orthorhombic Sr-Rh-Cu compound SrRhCu (#74) by r²SCAN => incompressibility 90 GPa
beta-MgMoO4 by derived from HSE06, and from the study of self-trapping (r²SCAN, with the carrier's self-interaction removed), with any spin-orbit correction => calculated bandgap with any SOC correction, minus the depth of the electron polaron level 3.35 eV
Ag4Sn (I4/m) by r²SCAN+rVV10 => incompressibility 101 GPa
orthorhombic Pb2SiS6 (#72) by r²SCAN+rVV10 => E_f -0.25 eV/atom
orthorhombic sodium zinc sulfide (Na2ZnS2) (#72) by HSE => calculated minimum direct energy gap 3.59 eV
orthorhombic iridium zinc boride (Ir4ZnB3) (#47) by r²SCAN => ρ 15.65 g/cm³, formation energy with respect to competing phases 3 meV atom⁻¹, E_coh 6.34 eV/atom, DOS at the Fermi level 0.27 per eV per atom
tetragonal copper zinc tin sulfide (Cu2ZnSnS4) (#82) by r²SCAN => net spin moment 0.00 μ_B/atom
rhombohedral rubidium lutetium oxide (RbLuO2) (#166) by an estimate of Ce³⁺'s light (PBEsol ΔSCF and a learned potential's force constants) => estimated Ce³⁺ Stokes shift 0.25 eV, estimated spectral width of each of the two luminescence bands of trivalent cerium at 300 K 218 meV
orthorhombic titanium osmium silicide (TiOsSi) (#46), (110) face by r²SCAN => surface energy σ 2.58 J/m²
tetragonal hafnium tantalum nitride (HfTaN2) (#123) by r²SCAN => ρ 14.52 g/cm³, formation energy with respect to competing phases 221 meV atom⁻¹, E_coh 7.39 eV/atom, DOS at the Fermi level 0.38 per eV per atom
Nd2GaTe (Cmcm), (010) surface by r²SCAN => WF 3.59 eV
Sc3AlC4 (Immm) by GGA-PBEsol => modulus of rigidity 134 GPa, E-modulus 320 GPa